DFT results

[r2SCAN meta-GGA] CrMn2Pd (space group Cmcm, No. 63): maximum local magnetic moment = 3.87 μ_B, μ_0M_s = 0.86 T, magnitude of the spin polarization at the Fermi level = 12 %, E(lowest non-FM order) − E(FM) = -491 meV per magnetic atom
[r2SCAN meta-GGA] Cr4CH3 (space group R-3m, No. 166): maximum local magnetic moment = 2.49 μ_B, μ_0M_s = 0.00 T, magnitude of the spin polarization at the Fermi level = 0.00 %
[r²SCAN+U] BaNiInO4 (space group Pnma, No. 62): maximum local magnetic moment = 0.98 μ_B, μ_0M_s = 0.00 T, E(lowest non-FM order) − E(FM) = -64 meV per magnetic atom
[r²SCAN+U+rVV10] Mn2WO7 (space group P21/c, No. 14): maximum local magnetic moment = 2.51 μ_B, μ_0M_s = 0.00 T, E(lowest non-FM order) − E(FM) = -18 meV per magnetic atom
[r2SCAN meta-GGA] Z-phase CrTaN: maximum local magnetic moment = 0.89 μ_B, μ_0M_s = 0.00 T, magnitude of the spin polarization at the Fermi level = 0.00 %, E(lowest non-FM order) − E(FM) = -10.2 meV per magnetic atom
[r2SCAN meta-GGA] ScCrO2 (space group P2/c, No. 13): maximum local magnetic moment = 2.98 μ_B, μ_0M_s = 0.00 T, E(lowest non-FM order) − E(FM) = -299 meV per magnetic atom
[r²SCAN+U] CoF2 (space group Fm-3m): maximum local magnetic moment = 2.71 μ_B, μ_0M_s = 0.00 T, E(lowest non-FM order) − E(FM) = -10 meV per magnetic atom; vs measured: CoF2 (P42/mnm): ordered moment = 2.57 μB (for Co, at a low temperature)
[r2SCAN meta-GGA] Fe2CuBe2Al (space group P4/mmm, No. 123): maximum local magnetic moment = 2.51 μ_B, μ_0M_s = 0.00 T, magnitude of the spin polarization at the Fermi level = 0.00 %, E(lowest non-FM order) − E(FM) = -48 meV per magnetic atom